Computed values

## spinel tin(IV) nitride
SCAN results
remark: doubtful: it includes the strain energy of another functional's geometry
enthalpy of formation: 0.14 eV atom⁻¹

## Au3PtCo2Fe2 (P4mm, no. 99)
PBEsol results
remark: doubtful: it includes the strain energy of another functional's geometry
enthalpy of formation: 0.06 eV atom⁻¹

## Sc2SrB2O7 (R32, no. 155)
MACE-MPA-0+D3(BJ) (machine-learned potential) results
enthalpy of formation: -3.14 eV atom⁻¹

## strontium disilicide (R-3m, no. 166)
PBE results
remark: doubtful: it includes the strain energy of another functional's geometry
enthalpy of formation: -0.32 eV atom⁻¹
experiment: SrSi2 (I41/amd): formation enthalpy = -120.9 kJ/mol (298 K, Knudsen effusion mass spectrometry and weight loss)

## 4H-SiC (P63mc)
PBE results
remark: doubtful: it includes the strain energy of another functional's geometry
enthalpy of formation: -0.27 eV atom⁻¹
experiment: formation enthalpy = -0.345 eV/atom (4H)

## Hg7Mo (Fm-3m, no. 225)
PBEsol results
enthalpy of formation: 0.21 eV atom⁻¹

## WGeO4 (Pmn2_1, no. 31)
PBEsol results
remark: doubtful: it includes the strain energy of another functional's geometry
enthalpy of formation: -1.82 eV atom⁻¹

## TiZrHfN3 (P3m1, no. 156)
PBE results
enthalpy of formation: -1.73 eV atom⁻¹

## ordered Mn3Sn0.5Ge0.5 (P4/mmm, no. 123)
revPBE results
remark: not the ground state; doubtful: it includes the strain energy of another functional's geometry
enthalpy of formation: 0.08 eV atom⁻¹

## TiW3S4Se4 (P-6m2, no. 187)
SevenNet-0 (machine-learned potential) results
remark: doubtful: it includes the strain energy of another functional's geometry
enthalpy of formation: -0.81 eV atom⁻¹

## FeCdRbF6 (Imma, no. 74)
PBE+U results
enthalpy of formation: -2.73 eV atom⁻¹

## Ti5TaC4Si2 (P-3m1, no. 164)
LDA results
enthalpy of formation: -0.91 eV atom⁻¹

## Fe2CaP2 (I4/mmm, no. 139)
r²SCAN results
enthalpy of formation: -0.73 eV atom⁻¹

## ordered In0.5Al0.25Ga0.25Sb0.75As0.25 (Amm2, no. 38)
r²SCAN results
enthalpy of formation: -0.27 eV atom⁻¹

## ordered Ba0.5Sr0.5RuO3 (Imm2, no. 44)
SCAN results
remark: doubtful: it includes the strain energy of another functional's geometry
enthalpy of formation: -2.08 eV atom⁻¹

## Pb4S2SeTe (Cmmm)
LAK results
remark: doubtful: it includes the strain energy of another functional's geometry
enthalpy of formation: -0.60 eV atom⁻¹

## zinc tin trioxide (Pca2_1, no. 29)
PBE+D3(BJ) results
remark: doubtful: it includes the strain energy of another functional's geometry
enthalpy of formation: -1.57 eV atom⁻¹

## ordered Hf0.5Zr0.5O2 (P-4m2, no. 115)
r²SCAN results
remark: doubtful: it includes the strain energy of another functional's geometry
enthalpy of formation: -3.74 eV atom⁻¹

## TiNb2C3 (P-3m1, no. 164)
WC results
remark: doubtful: it includes the strain energy of another functional's geometry
enthalpy of formation: -0.78 eV atom⁻¹

## ordered Ta0.5Nb0.5Sb (Imm2, no. 44)
LDA results
enthalpy of formation: -0.12 eV atom⁻¹

## In3Ag3Sb2 (Pmm2, no. 25)
MACE-MPA-0 (machine-learned potential) results
enthalpy of formation: 0.04 eV atom⁻¹

## W2ZrN3 (P3m1)
r2SCAN+D3(BJ)+SOC results
remark: doubtful: it includes the strain energy of another functional's geometry
enthalpy of formation: -0.45 eV atom⁻¹

## SnPbS2 (Imma)
r²SCAN results
remark: doubtful: it includes the strain energy of another functional's geometry
enthalpy of formation: -0.52 eV atom⁻¹

## Hf2Ta5N7 (C2/m)
PBE results
enthalpy of formation: -1.08 eV atom⁻¹